First-principles data

The (110) surface of B19 TiPt [Pmma] (5.9 Å film) was studied in PBEsol, where its calculated band-gap energy equals 0.00 eV.
Within PBEsol, Pd6ZnIn5 [C2/m] (remark: doubtful: it relaxed to a cell whose proportions differ from the given one's by over 8%) is found to have a calculated band-gap energy of 0.00 eV.
Within LDA, a (001)-oriented Zr₃Se₄ surface [C2/m, no. 12] (11.8 Å thick) is found to have a calculated band-gap energy of 0.00 eV.
Within HSE06, a (110)-oriented RhIr₅ surface [Amm2, no. 38] (4.6 Å thick) is found to have a calculated band-gap energy of 0.00 eV.
Within GAM, CuAg [P2₁/m, no. 11] is found to have a calculated band-gap energy of 0.00 eV.
ScGe₂ [Cmcm, no. 63] was studied in r2SCAN, where its calculated band-gap energy equals 0.00 eV. In experiments on it, the band gap is 0 eV (a metal, no gap).
Within r2SCAN, SnPbO₃ [R3̄c, no. 167] is found to have a calculated band-gap energy of 2.24 eV. In experiments on SnPbO3 (Fd-3m), the band gap is 2.8 eV (powder, UV-vis diffuse reflectance).
Within r2SCAN, ordered AgAl₀.₅Ga₀.₅STe [C2, no. 5] is found to have a calculated band-gap energy of 1.27 eV.